crystal & space group & system & theory & result & measured \\
\hline
InSb$_3$S$_6$ & #160 & - & HSE06+D3 & volume 22.6 Å³ per atom & - \\
Ga$_2$TeSe$_2$ & #9 & - & DFT-r2SCAN & volume 27.2 Å³ per atom & Ga2TeSe2 (I41md): volume 28.26 Å³/atom (diffraction) \\
InMg$_2$AgS$_4$ & #31 & - & DFT-r2SCAN & bulk modulus 59 GPa & - \\
Al$_9$Cu$_3$Na & #12 & - & r²SCAN, with a core hole & mean Al 2p3/2 binding energy with a core hole 72.71 eV; range of the Al 2p3/2 binding energies over the sites 0.18 eV & - \\
Ti$_2$Ca$_3$O$_7$ & #63 & wavelength: 589 & HSE06 with independent particles & absorption coefficient at 589 nm on HSE06's bands 0 per μm; electronic permittivity by independent particles on HSE06's bands 4.22; Abbe number on HSE06's bands 24.2 & - \\
K4Hf5O12 & P-3m1 & - & DD-RSH-CAM with spin-orbit coupling & calculated excess of the least direct gap over the band gap by DD-RSH-CAM 0.00 eV & - \\
Sr3Pd2Au3 & Cmcm & - & DFT-PBEsol & shear modulus 20 GPa; Young's modulus 53 GPa & - \\
Au$_6$NaCs$_8$ (0001) surface & #148 & - & DFT-r2SCAN & surface energy 0.10 J/m² & - \\
AlZnPSe & #25 & - & HSE06 with spin-orbit coupling where it matters, averaged at 300 K, over all directions & mean hole mass in HSE06 0.48 mₑ & - \\
half-Heusler SnPtTh & - & - & perturbation theory (r²SCAN) & electronic permittivity, as AMSET was given it 21.9 & - \\
Ac2Ag5Zn5 & Pmmm & - & DFT-r2SCAN & formation energy -0.25 eV per atom & - \\
PdLa & #63 & - & DFT-r2SCAN & London penetration depth without defects in r2SCAN, with any correction for spin-orbit coupling 49 nm; coherence length without defects in r2SCAN, with any correction for spin-orbit coupling 1704 nm; product of λ and the phonons' mean square energy 39.1 meV²; logarithmic mean energy of the phonons that couple in r2SCAN, with any correction for spin-orbit coupling 8.0 meV & - \\
AgCd2GaTe4 & I-42m & - & r²SCAN+rVV10 & calculated band gap 0.96 eV & - \\
Mo$_2$SeS$_3$ & #11 & - & TASK & calculated excess of the least direct gap over the band gap in TASK 0.63 eV & - \\
SnAlAgSe$_4$ & #82 & - & r²SCAN+rVV10 & volume 26.7 Å³ per atom & - \\
calcium metagermanate perovskite & #62 & - & DFT-r2SCAN & formation energy -2.47 eV per atom & CaGeO3 (triclinic, P-1): formation enthalpy -1285.3 kJ/mol (298 K) \\
chalcopyrite cadmium silicon arsenide & - & - & DFT-r2SCAN & electronic permittivity 11.38; lowest optical vibration at Γ 51 cm⁻¹; highest vibration at Γ, with the longitudinal shift 400 cm⁻¹ & electronic permittivity 11.6 (in the basal plane) \\
Y$_5$TeSe$_4$ & #12 & - & r²SCAN+rVV10 & formation energy -1.93 eV per atom & - \\
InCo$_2$Y$_2$ & #65 & - & DFT-r2SCAN & density 6.48 g/cm³; energy above competing phases 14 meV/atom; cohesive energy 4.35 eV/atom; states at Fermi level 0.50 per eV per atom & - \\
GaPd$_3$Lu$_2$ (0001) surface & #164 & - & DFT-r2SCAN & work function 4.50 eV & - \\
MnLiCl$_3$ & #12 & - & DFT-r2SCAN & volume 21.0 Å³ per atom & - \\
Hg3TeSe2 & Cc & - & r²SCAN+rVV10 & volume 30.8 Å³ per atom & - \\
Hg2ZnTe3 & Imm2 & temperature: 300 & r²SCAN+rVV10 & lattice thermal conductivity along c at 300 K by the Boltzmann equation in r2SCAN 0.78 W/(m K) & - \\
Sn$_2$K$_2$S$_5$ & #15 & - & BSE on r²SCAN & linear dichroism of the S K edge 0.39 Mb; depth of the S K edge's first peak under the conduction band by the Bethe-Salpeter equation 1.0 eV & - \\
ZnTe & F-43m & - & Boltzmann equation in r²SCAN & share of the lattice thermal conductivity that is tunnelling between modes at 300 K by the Boltzmann equation in r2SCAN 1.00 %; ratio of the best direction's lattice thermal conductivity to the worst's at 300 K by the Boltzmann equation in r2SCAN 1.00; lattice thermal conductivity in its worst direction at 300 K by the Boltzmann equation in r2SCAN 18.97 W/(m K); mean width of the phonons, as a share of their frequency, at 300 K by the Boltzmann equation in r2SCAN 1.00 %; mean lattice thermal conductivity in r2SCAN at 300 K 19.0 W/(m K) & thermal conductivity 0.18 W/(cm K) (300 K, lattice part) \\
Bi4SeS2 & R-3m & - & DFT (LDA) & shear modulus 21 GPa; Young's modulus 56 GPa & - \\
Sr$_4$BaO$_5$ & #12 & - & PBE0 & volume 17.9 Å³ per atom & - \\
PbHgTi$_{10}$Sb$_4$ & #97 & - & r²SCAN, from the optical spectrum & plasma energy of the free electrons 1.96 eV & - \\
AlLaCaO$_4$ & #63 & - & DFT-r2SCAN & volume 12.1 Å³ per atom & - \\
MgZnSeS & P3m1 & temperature: 300, mass of: Mg, mass: 112.3 & Boltzmann equation in r²SCAN+rVV10, with Mg's mass set to 112.3 & mean lattice thermal conductivity at 300 K by the Boltzmann equation in r2SCAN, with one element's mass changed 16.00 W/(m K); lattice thermal conductivity in its best direction at 300 K by the Boltzmann equation in r2SCAN, with one element's mass changed 17.20 W/(m K); lattice thermal conductivity in its worst direction at 300 K by the Boltzmann equation in r2SCAN, with one element's mass changed 13.61 W/(m K); ratio of the best direction's lattice thermal conductivity to the worst's at 300 K by the Boltzmann equation in r2SCAN, with one element's mass changed 1.26; mean lattice thermal conductivity with one isotope of each element at 300 K by the Boltzmann equation in r2SCAN, with one element's mass changed 17.24 W/(m K); mean width of the phonons, as a share of their frequency, at 300 K by the Boltzmann equation in r2SCAN, with one element's mass changed 1.03 % & - \\
Ce$_3$SbAs$_2$ & #71 & element: Sb & a learned potential, harmonic, on a structure that the potential relaxed and DFT didn't & lowest optical phonon at Γ (negative if imaginary) by a learned potential 76 cm⁻¹; highest phonon at Γ without the LO shift by a learned potential 177 cm⁻¹; lowest phonon among the waves that double the cell (negative if imaginary) by a learned potential 48 cm⁻¹; most imaginary phonon (negative, or 0 if there is none) by a learned potential 0 cm⁻¹; top of the phonon spectrum by a learned potential 191 cm⁻¹; mean phonon frequency by a learned potential 124 cm⁻¹ & - \\
Ag$_2$Cs$_2$F$_5$ & #74 & - & r²SCAN+rVV10 & magnetic moment 0.00 μB per atom & - \\